Simulation summary

Q: What does r²SCAN give for LiS (P6_3/mmc) (biaxially strained by +1.5% in the (0001) plane)?
A: The calculated E_g (direct) is 1.576 eV.

Q: What does optB88-vdW give for Mo3Ru3Ga2 (R3m) (remark: doubtful: the average over energy may be far from the value at the Fermi level itself, and can even change the other way)?
A: The density of electronic states g(E) within roughly 0.2 eV on either side of the Fermi level is 0.476 states/eV per atom.

Q: What does HSE06+D3 give for C6H3I3 (P2_12_12_1) (under 3 GPa pressure)?
A: The a-axis length is 4.057 angstrom, the lattice parameter b is 13.55 angstrom, the length of lattice vector c is 13.86 angstrom, the crystallographic density D_x is 3.975 g/cm^3, the average nearest-neighbour interatomic distance is 1.404 angstrom and the minimum first-shell distance around C is 1.080 angstrom.
In the lab, C6H3I3 (P212121) shows a = 4.329, b = 14.224, c = 14.515 Å (161 K, diffraction, on the paper's own axes).

Task: estimate the PBEsol result for Ca2IrInO6 (C2/m) (on the lattice of Sr2IrInO6).
Answer: density of electronic states g(E) within roughly 0.2 eV on either side of the Fermi level 0.492 states/eV per atom and highest spin moment of any atom 1.069 μ_B

Task: estimate the PBEsol result for NpAlGa (P3m1).
Answer: crystallographic density D_x 10.30 g/cm^3, average nearest-neighbour interatomic distance 2.733 angstrom, a-axis length 4.740 angstrom and length of lattice vector c 11.06 angstrom

Q: What does HSE06 give for Ag2IrBr6 (Fm-3m) (keeping the K2IrBr6 lattice)?
A: The density of electronic states g(E) within roughly 0.2 eV on either side of the Fermi level is 0.766 states/eV per atom.

Task: estimate the HSE06 result for Sr6TeS4Se (C2/m) (under 1.5 GPa pressure).
Answer: largest S–ligand distance in the first coordination shell 3.101 angstrom and volume change -3.002 %

Task: estimate the r2SCAN+rVV10 result for TaNbVWTe8 (Cm) (biaxially strained by +4.5% in the (100) plane).
Answer: total magnetic moment per atom 0.2 μB per atom